Calculated properties

When Zr2Al2C3 (zirconium aluminum carbide) (C2/m) is calculated with PBEsol, the enthalpy of formation is -0.39 eV atom⁻¹.
We ran PBEsol on Rb2CaZn2S4 (rubidium calcium zinc sulfide) (C2/m) and found that its G_H is 19.94 GPa, its Young's modulus E in the Hill approximation is 49.72 GPa, its Poisson's ratio (Voigt–Reuss–Hill average) is 0.247, its longitudinal wave velocity of the polycrystalline aggregate is 4.076 km/s and its polycrystalline shear wave velocity is 2.363 km/s.
When Pt2PdNiSi4 (platinum palladium nickel silicide) (Pm) is calculated with r2SCAN, the cell length a is 5.456 angstrom, the b is 3.518 angstrom, the cell length c is 5.941 angstrom, the crystal density is 9.724 g/cm^3, the mean nearest-neighbor separation is 2.374 angstrom and the lattice parameter β (conventional cell) is 90.06 deg.
We ran WC on Mg2PbSe2Te (Cmc21) (remark: doubtful: it includes the strain energy of another functional's geometry) and found that its enthalpy of formation is -0.87 eV atom⁻¹.
When Ni2Cu3 (Immm) (+2% biaxial strain in the (100) plane) is calculated with AM05, the density of states within about 0.2 eV of the Fermi energy is 0.981 states/eV per atom, the spin polarisation near the Fermi level is -26.48 % and the largest atomic spin magnetic moment is 0.142 μ_B.
We ran r2SCAN+D3(BJ) on C6H3I3 (P212121) (at 3 GPa) and found that its hole effective mass (harmonic mean over directions) is 1.143 m_0.
When VSn2Se6 (C2/m) (+1% uniaxial strain along [010]) is calculated with PBEsol+DMFT, the largest local d moment surviving at long times in the paramagnet is 1.297 μ_B, the maximum instantaneous local moment of a d shell is 2.079 μ_B and the quasiparticle mass enhancement 1/Z is 2.088.
We ran r2SCAN+D3(BJ) on Mo3NbSe5Te3 (P3m1) and found that its cell volume per atom is 22.6 Å³ per atom.
When tetragonal perovskite TiBaO3 (under uniaxial strain of -1.2% in the [110] direction) is calculated with HSE06, the theoretical E_g is 3.17 eV. When unstrained TiBaO3 (perovskite, P4mm) is measured, the band gap is 3.3 eV (approximate).
We ran SCAN on Y2TaNbSi2 (yttrium tantalum niobium silicide) (P-4m2) and found that its density of states within about 0.2 eV of the Fermi energy is 0.972 states/eV per atom.
When Cu2GeS3 (Cm) is calculated with PBEsol, the cell volume per atom is 18.2 Å³ per atom.
When MoPt3 (Pmmm) is calculated with PBEsol, the theoretical E_g is 0.00 eV.
We ran r2SCAN+rVV10 on SnTiS2Se2 (C2/m) (-0.8% (100) biaxial strain) and found that its longest Ti–X distance (X = first-shell neighbor) is 2.567 angstrom and its perpendicular strain ε_⊥ along the (100) normal is 1.130 %.
We ran PBEsol on SmAuGe (Cmc21) (-3% biaxial strain in the (0001) plane) and found that its net spin moment is 0.00 μB per atom.
When NdSH (P4/nmm) is calculated with HSE06, the net spin moment is 1.00 μB per atom.
We ran PBEsol on CaTi2O4 (calcium titanium oxide) (Cmcm) and found that its cell volume per atom is 10.5 Å³ per atom. When it is measured, the volume is 10.87 Å³/atom (diffraction).
We ran HSE06 on MnNaAsO4 (I-4) (remark: doubtful) and found that its hole effective mass (harmonic mean over directions) is 4.356 m_0.
When Ni2CoCuSn4 (P-3m1) is calculated with HSE06, the cell volume per atom is 17.2 Å³ per atom.
When Be4Mg2Se3Te3 (P3m1) is calculated with PET-OMat-S (machine-learned potential), the lowest optical phonon frequency at Γ (imaginary shown as negative) is 26.74 1/cm.
When Cu2Na4I5Cl (C2/m) is calculated with PBEsol, the theoretical E_g is 1.54 eV.
When BiTlSeTe (P-6m2) is calculated with BEEF-vdW, the hole effective mass (harmonic mean over directions) is 0.264 m_0, the G_H is 14.78 GPa, the Young's modulus E in the Hill approximation is 37.98 GPa, the C11 is 50.11 GPa and the C12 is 21.00 GPa.
We ran SevenNet-l3i5 (machine-learned potential) on Ti4PbSb (P-6m2) and found that its enthalpy of formation is -0.23 eV atom⁻¹.
When CoNiAl12 intermetallic (P-1) (under uniaxial strain of +2.4% in the [001] direction) is calculated with HSEsol, the theoretical E_g is 0.00 eV.
When C6H16O4P2 (P-1) is calculated with rVV10, the cell volume per atom is 8.8 Å³ per atom. When C6H16O4P2 (P-1) is measured, the volume is 9.21 Å³/atom (294 K, diffraction).